EAM (force field) run on Ni2Ta3 (space group #139) finished: volume = 15.1 Å³ per atom
PBEsol run on CuSrBr4 (space group #140) (remark: doubtful) finished: volume = 28.3 Å³ per atom
optB86b-vdW run on WMoB (space group #63) finished: volume = 12.2 Å³ per atom
PBEsol run on La2BCl (space group #166) finished: volume = 24.4 Å³ per atom
SevenNet-0 (machine-learned potential) run on Mg3ZnO4 (space group P-43m) finished: volume = 12.3 Å³ per atom
PBEsol run on OsNaF6 (space group #166) finished: volume = 14.0 Å³ per atom
rigid-ion Morse (force field) run on ZnBaO2 (space group #63), -1% biaxial strain in the (001) plane finished: volume = 15.3 Å³ per atom; vs lab value: unstrained ZnBaO2 (P3121): volume 16.84 Å³/atom (diffraction)
PBEsol run on Ga3BP4 (space group #115) finished: volume = 17.7 Å³ per atom
r2SCANh run on VLiNaKTe4 (space group #82) finished: volume = 34.4 Å³ per atom
SOGGA11 run on InNiPdCd (space group #216) finished: volume = 17.3 Å³ per atom
PET-OMAD-S (machine-learned potential) run on ZnYPO (space group #129) finished: volume = 15.8 Å³ per atom
BEEF-vdW run on MgSiPSb (space group I212121) finished: volume = 25.7 Å³ per atom
PET-OMat-S+D3(BJ) (machine-learned potential) run on Al2InAs3 (space group #44) finished: volume = 24.5 Å³ per atom
PET-OMat-S (machine-learned potential) run on InRb2CsBr4 (space group #10) finished: volume = 43.7 Å³ per atom
HSE06 run on ZnCdSi2P4 (space group #82) finished: volume = 20.2 Å³ per atom
PET-OMat-S (machine-learned potential) run on MnCo2Ga3 (space group P4/mmm), -1.2% biaxial strain in the (110) plane finished: volume = 12.3 Å³ per atom
PBEsol run on LaPd4Zn (space group Cmmm) finished: volume = 17.6 Å³ per atom
PBEsol run on BiBaCs (space group #129) finished: volume = 52.6 Å³ per atom
PBEsol run on Nb2C (space group P42/mnm) finished: volume = 14.0 Å³ per atom
r2SCAN run on Al4PtCuIr2 (space group #21) finished: volume = 13.7 Å³ per atom
r2SCAN+rVV10 run on titanite-type CaSi2O5 (space group #15) finished: volume = 10.0 Å³ per atom; vs lab value: volume 10.00 Å³/atom (diffraction)
r2SCAN run on delta-Ga2O3, at 6 GPa finished: volume = 9.7 Å³ per atom; vs lab value: Ga2O3 (C2/m) at ambient pressure: volume 10.44 Å³/atom (273 K, diffraction)
optB88-vdW run on WOF3 (space group #63), +2.4% biaxial strain in the (100) plane finished: volume = 13.2 Å³ per atom
r2SCAN run on SrLa3Al8 (space group P3m1) finished: volume = 22.7 Å³ per atom